[PBEsol] GaInTaZr (P4mm, #99): θD from the mean sound velocity = 288.1 K
[r2SCAN+D3(BJ)] AlGaSSe, free-standing 2D crystal, 180°-twisted bilayer, Se-on-S stacking: computed smallest valence-to-conduction band gap at the same k-point = 2.491 eV
[BEEF-vdW] Pd4W (I4/m, #87): V/N = 15.4 Å3/atom
[HSE06] B4Ir3Pu2Rh3 (P6/mmm, #191), m/n superlattice, m = 1, n = 1: electronic density of states near the Fermi level (within about 0.4 eV) = 0.297 states/eV per atom, spin polarization near EF = 40.44 %, maximum spin magnetic moment on a single atom = 5.005 μB
[PBEsol] Co2Ni3Pt3Al4 (Pm), 1 + 1 superlattice: V/N = 12.6 Å3/atom
[HSE06] Cs3Rb3Se5Te (P31m, #157), m/n superlattice, m = 2, n = 2: computed electronic band gap = 1.86 eV
[LDA] AlGaNi2Pd2Pt2 (Pmmm, #47), m/n superlattice, m = 1, n = 1: electronic density of states near the Fermi level (within about 0.4 eV) = 0.914 states/eV per atom, spin polarization near EF = -8.75 %, maximum spin magnetic moment on a single atom = 0.171 μB
[LDA] MoO8Sn2W (Imm2, #44), m/n superlattice, m = 1, n = 1: electronic density of states near the Fermi level (within about 0.4 eV) = 0.388 states/eV per atom, spin polarization near EF = 11.67 %, maximum spin magnetic moment on a single atom = 1.856 μB
[RPA@r2SCAN] AlB2-type zirconium diboride: formation energy = -1.06 eV per atom [experimental value: formation enthalpy = -326.6 kJ/mol (hexagonal, 298 K)]
[PBEsol] AlMg2Y3 (P-3m1, #164): formation energy = -0.23 eV per atom
[PBEsol] Cu3Ti2 (I4/mmm, #139): cell parameter a = 3.087 angstrom, lattice parameter c = 14.03 angstrom, mass density = 7.114 g cm⁻³, mean NN distance = 2.572 angstrom, avg. distance from Cu to its 14 NNs = 2.759 angstrom [experimental value: a = 3.13, c = 13.95 Å]
[SevenNet-l3i5 (machine-learned potential)] Al3CoMoRh (P4/mmm, #123), m/n superlattice, m = 1, n = 1 (remark: doubtful: it relaxed to a cell whose proportions differ from the given one's by over 8%): elastic stiffness c44 = 93.77 GPa, ν_VRH = 0.371, longitudinal acoustic velocity (polycrystalline average) = 6.107 km/s, vt (polycrystal) = 2.766 km/s, θD from the mean sound velocity = 389.2 K
[PBEsol] C4Cu2KRb (P4/mmm, #123), m/n superlattice, m = 2, n = 2: V/N = 23.3 Å3/atom
[PBEsol] TiPdAu (Cmme), 2 + 2 superlattice: formation energy = -0.59 eV per atom
[r2SCAN] Fe3Hf2IrTi2 (P4mm, #99), m/n superlattice, m = 2, n = 2 (remark: doubtful): magnetization M = 0.15 μ_B/atom
[MS-B86bl] GeNiZr (Pnma, #62) (remark: doubtful: it includes the strain energy of another functional's geometry): formation energy = -0.86 eV per atom
[r2SCAN] HfInTi6 (P-6m2, #187): electronic density of states near the Fermi level (within about 0.4 eV) = 1.076 states/eV per atom
[rev-vdW-DF2] MnPtS2Se2 (P2/m, #10), m/n superlattice, m = 4, n = 4: V/N = 19.2 Å3/atom
[TM] Sc3GeS2 (Immm) (remark: doubtful: it includes the strain energy of another functional's geometry): formation energy = -1.66 eV per atom
[r2SCAN] CuMgP2Y (P3m1, #156): incompressibility = 85 GPa
[HSE12s] SeTe2, free-standing 2D crystal (remark: doubtful): E_vac − E_VBM = 5.90 eV
[PET-OMAD-S (machine-learned potential)] Al6BiSbTe4 (P4/nmm), 2 + 2 superlattice: V/N = 24.0 Å3/atom
[LDA] C2CuRb (P42/mmc, #131): harmonic mean of the directional hole effective masses = 0.979 m_e, median photon energy of the optical transitions = 4.098 eV
[LDA] Co3GaSc4 (P4/mmm, #123): magnetization M = 0.00 μ_B/atom